First-principles data

BaRh6Ge3Si (space group P-6m2) by r2SCAN → volume 15.8 Å³/atom
Y2Rh12Ge7 (space group P-6) by r2SCAN → volume 15.6 Å³/atom
SrCePd2Sn4 (space group Amm2, no. 38) by r2SCAN → volume 25.6 Å³/atom
CrAsTe (space group Pca21, no. 29) by r2SCAN → volume 21.8 Å³/atom
C17H15BrO4 (space group P-1, no. 2) by r2SCAN+rVV10 → volume 10.0 Å³/atom
CsZnTiOF5 (space group Imma, no. 74) by r2SCAN → volume 15.4 Å³/atom
Sr2BiHfO6 (space group P21/c, no. 14) by r2SCAN → volume 14.6 Å³/atom
Cs2NaRhH6 (space group P-3m1, no. 164) by r2SCAN → volume 19.4 Å³/atom
CaFeRhP2 (space group I-4m2, no. 119) by r2SCAN → volume 15.5 Å³/atom
YMgAg (space group P-62m) by r2SCAN → volume 23.5 Å³/atom; vs experimental value: volume 23.37 Å³/atom (diffraction)
AcHF4 (space group Cmcm, no. 63) by r2SCAN → volume 16.0 Å³/atom
LaFeBC (space group P4/nmm, no. 129) by r2SCAN → volume 14.6 Å³/atom
Na3ThTi2Te6 (space group C2/m, no. 12) by r2SCAN+rVV10 → volume 29.1 Å³/atom
Ca2BiAt (space group R-3m, no. 166) by r2SCAN+rVV10 → volume 36.4 Å³/atom
Ca4Sb2N (space group I4/mmm, no. 139) by r2SCAN+rVV10 → volume 25.8 Å³/atom
Sb3SeBr4Cl3 (space group P3m1) by r2SCAN+rVV10 → volume 31.2 Å³/atom